Crystal  Space group  Case  Theory  Average volume per atom [Å³ per atom]  measured
LiF<sub>2</sub>H  R-3m  -  LDA  8  -
ordered Sc<sub>0.25</sub>In<sub>0.25</sub>Al<sub>0.5</sub>N  P3m1  uniaxial [0001] strain of -2%  PBEsol  13  -
GaBiSe2  R-3m  -  LDA  25  -
PtIn<sub>2</sub>GeO<sub>6</sub>  R3  uniaxial [0001] strain of +1.2%  HSE06  12  -
HfSnS<sub>2</sub>Te<sub>2</sub>  Imma  -2.4% biaxial strain parallel to (001)  r2SCAN  27  -
ordered Mg<sub>0.8</sub>Zn<sub>0.2</sub>Se<sub>0.2</sub>Te<sub>0.8</sub>  Cm  -  PET-MAD-S 1.6 (machine-learned potential)  31  -
L12 Fe<sub>3</sub>Ga  Pm-3m  -  OFR2  12  volume = 12.45 Å³/atom (diffraction)
LaPt  P6<sub>3</sub>/mmc  -  HSE12s+SOC  27  -
CaPbTi<sub>2</sub>O<sub>6</sub>  Amm2  -  PBEsol  12  -
TiZr2S5Se  Cm  -  rev-vdW-DF2  22  -
NaBrF2  R-3m  -1.2% biaxial strain in the (0001) plane  rSCAN  18  -
HfCoGe  Pnma  +1.5% biaxial strain parallel to (010)  r2SCAN  15  -
SrCaW2O8  I-4  -  HSE06  14  -
RhAgNiAl<sub>5</sub>  P3m1  at 6 gigapascals  r2SCAN  14  -
TiHfZrTaSe<sub>8</sub>  Cm  at 4 gigapascals  BEEF-vdW  22  -
ordered Sr<sub>2</sub>InZn<sub>3</sub>Sn<sub>1.5</sub>Ge<sub>2.5</sub>  Fmm2  -1.5% biaxial strain parallel to (001)  r²SCAN+rVV10  22  -